Relaxed structures from a DFT study of γ-InSe (R3m) with Ge on 3.12% of the In sites (5.3×10²⁰ cm⁻³); bulk layered crystal, periodic array of neutral dopants, site beside 3 Se and 1 In (in its layer's upper half, along z), at the undoped r2SCAN+rVV10 lattice

They can include metastable forms, forms that only their symmetry keeps from distorting, and reference structures, such as a clean host or a free molecule. Many lattices were held, and may come from another functional.

A doped cell (1 Ge, 31 In and 32 Se atoms, net moment 0.8 μB), relaxed in r2SCAN+rVV10 on the undoped crystal's lattice:
64
Lattice="-8.0384 4.641 8.4174 -8.0384 -4.641 -8.4174 0 -9.2819 8.4174" pbc="T T T"
In -8.038 -4.641 -5.693
Se -8.038 -11.656 -1.272
Se -10.043 -8.139 -1.292
Se -6.034 -8.139 -1.292
Se -12.07 -4.628 -1.292
Se -8.038 -4.641 -1.294
Se -4.007 -4.628 -1.292
Se -10.066 -1.156 -1.292
Se -6.011 -1.156 -1.292
Se -14.114 -1.133 -1.272
Se -1.963 -1.133 -1.272
In -8.038 -6.965 -0.029
In -10.051 -3.479 -0.029
In -6.026 -3.479 -0.029
In -10.046 -10.446 2.776
In -6.03 -10.446 2.776
In -12.056 -6.961 2.75
In -8.038 -6.959 2.755
In -4.021 -6.961 2.75
In -14.07 -3.477 2.776
In -10.046 -3.482 2.755
In -6.031 -3.482 2.755
In -2.007 -3.477 2.776
In -12.062 0 2.776
In -8.038 -0.002 2.75
In -4.015 0 2.776
Se -8.038 -11.593 4.043
Se -10.048 -8.117 4.025
Se -6.028 -8.117 4.025
Se -12.054 -4.644 4.025
Se -8.038 -4.641 4.028
Se -4.023 -4.644 4.025
Se -14.059 -1.165 4.043
Se -10.044 -1.162 4.025
Se -6.033 -1.162 4.025
Se -2.018 -1.165 4.043
Se -12.06 -6.963 7.121
Se -8.038 -6.96 7.121
Se -4.017 -6.963 7.121
Se -10.047 -3.481 7.121
Se -6.03 -3.481 7.121
Se -8.038 0.003 7.121
In -12.068 -9.27 8.408
In -8.038 -9.286 8.381
In -4.008 -9.27 8.408
In -14.063 -5.816 8.408
In -10.048 -5.801 8.39
In -6.028 -5.801 8.39
In -2.014 -5.816 8.408
In -12.061 -2.319 8.381
In -8.038 -2.32 8.39
In -4.016 -2.319 8.381
In -10.033 1.164 8.408
In -6.044 1.164 8.408
In -10.048 -5.801 11.176
In -6.029 -5.801 11.176
In -8.038 -2.321 11.176
Se -8.038 -6.963 12.443
Se -10.05 -3.48 12.443
Se -6.027 -3.48 12.443
Se -12.05 -6.957 12.459
Se -4.026 -6.957 12.459
Se -8.038 -0.008 12.459
Ge -8.038 -4.641 16.71

A doped cell (1 Ge, 31 In and 32 Se atoms, net moment 0.9 μB), relaxed in r2SCAN+rVV10 on the undoped crystal's lattice:
64
Lattice="-8.0384 4.641 8.4174 -8.0384 -4.641 -8.4174 0 -9.2819 8.4174" pbc="T T T"
In -8.035 -4.641 -5.641
Se -8.033 -11.607 -1.289
Se -10.038 -8.125 -1.316
Se -6.017 -8.126 -1.29
Se -12.06 -4.619 -1.322
Se -8.034 -4.638 -1.299
Se -4.018 -4.641 -1.284
Se -6.03 -1.158 -1.284
Se -2.008 -1.159 -1.284
Se -14.068 -1.15 -1.288
Se -10.046 -1.147 -1.292
In -8.041 -6.966 -0.045
In -12.041 -6.942 0.007
In -10.054 -3.478 -0.048
In -6.03 -3.481 -0.019
In -10.063 -10.438 2.744
In -8.049 -6.95 2.74
In -14.073 -3.5 2.746
In -10.042 -3.5 2.736
In -6.029 -10.441 2.77
In -4.021 -6.966 2.775
In -6.028 -3.481 2.767
In -2.01 -3.482 2.77
In -12.058 -0.002 2.77
In -8.042 0 2.776
In -4.02 -0.001 2.768
Ge -12.069 -6.983 2.856
Se -8.052 -11.588 4.03
Se -10.092 -8.093 4.004
Se -6.049 -8.117 4.031
Se -12.054 -4.716 3.987
Se -8.042 -4.643 4.03
Se -4.02 -4.642 4.038
Se -14.06 -1.182 4.031
Se -10.056 -1.184 4.027
Se -6.029 -1.162 4.039
Se -2.011 -1.161 4.038
Se -12.057 -6.96 7.134
Se -8.039 -6.963 7.13
Se -4.021 -6.964 7.125
Se -10.05 -3.482 7.13
Se -6.026 -3.478 7.126
Se -8.041 0 7.126
In -12.056 -9.28 8.402
In -8.038 -9.279 8.405
In -4.018 -9.281 8.399
In -14.067 -5.801 8.402
In -10.045 -5.801 8.401
In -6.028 -5.793 8.386
In -2.007 -5.792 8.376
In -12.055 -2.32 8.405
In -8.033 -2.324 8.387
In -10.047 1.161 8.401
In -6.023 1.162 8.378
In -10.05 -5.802 11.187
In -6.021 -5.802 11.171
In -8.034 -2.313 11.172
Se -6.003 -3.466 12.44
Se -12.059 -6.963 12.459
Se -8.032 -6.952 12.454
Se -4.019 -6.958 12.451
Se -10.037 -3.481 12.454
Se -8.036 -0.002 12.456
In -8.038 -4.64 16.823
